{"compound": "Lu5Ge3", "space_group": "P6_3/mcm", "observed": "formation enthalpy = -744.8 kJ/mol (298.15 K)", "method": "r2SCANh", "ΔE_f [eV per atom]": -0.9}